Computed values

Compound & Space group & System & Functional & Remark & Mean atomic volume [Å³ per atom] & lab value \\
\hline
orthorhombic Cd$_{3}$SeTe$_{2}$ & Imm2, No. 44 & (010) in-plane biaxial strain of +1.5% & r²SCAN & - & 33.6 & - \\
tetragonal niobium phosphide & I4$_{1}$md, No. 109 & - & revPBE & - & 16.2 & - \\
orthorhombic Zn$_{4}$SSe$_{3}$ & Pmm2, No. 25 & at p = 6 GPa & rev-vdW-DF2 & - & 18.3 & - \\
monoclinic W$_{2}$MoS$_{4}$Se$_{2}$ & Cm, No. 8 & - & GFN1-xTB (tight binding) & - & 17.7 & - \\
tetragonal PbBi$_{2}$Te$_{4}$ & I$\bar{4}$m2, No. 119 & - & PET-OMAD-S+D3(BJ) (machine-learned potential) & - & 33.3 & - \\
trigonal Ga$_{2}$AlP$_{2}$Sb & P3m1, No. 156 & - & LDA & - & 22.4 & - \\
orthorhombic InGaN$_{2}$ & Pna2$_{1}$, No. 33 & - & GFN1-xTB (tight binding) & - & 14.9 & - \\
SnC & P63mc & - & PET-OMat-S (machine-learned potential) & - & 16.4 & - \\
rhombohedral InAlPAs & R3m, No. 160 & (0001) in-plane biaxial strain of -0.5% & SevenNet-l3i5 (machine-learned potential) & - & 24.5 & - \\
trigonal Al$_{3}$NPAs & P3m1, No. 156 & - & SevenNet-l3i5 (machine-learned potential) & - & 17.9 & - \\
orthorhombic NbWCN & Pmm2, No. 25 & - & MACE-MPA-0 (machine-learned potential) & - & 10.7 & - \\
orthorhombic AlB$_{5}$N$_{4}$P$_{2}$ & Amm2, No. 38 & at p = 4.5 GPa & GFN1-xTB (tight binding) & - & 10.5 & - \\
LaFe3B4O12 & R32 & -0.75% biaxial strain in the (0001) plane & r²SCAN & not the ground state & 10.2 & unstrained LaFe3B4O12 (R32): volume = 10.09 Å³/atom (diffraction) \\
CoCu & C2/m & +0.8% uniaxial strain along [100] & PET-OMat-S (machine-learned potential) & - & 11.4 & - \\
tetragonal Ta$_{3}$W$_{3}$N$_{4}$ & P4mm, No. 99 & +0.75% [001] uniaxial strain & r²SCAN & - & 11.7 & - \\
HfSe2 & P42/nmc & at 2 GPa & GGA-PBEsol & - & 22.4 & - \\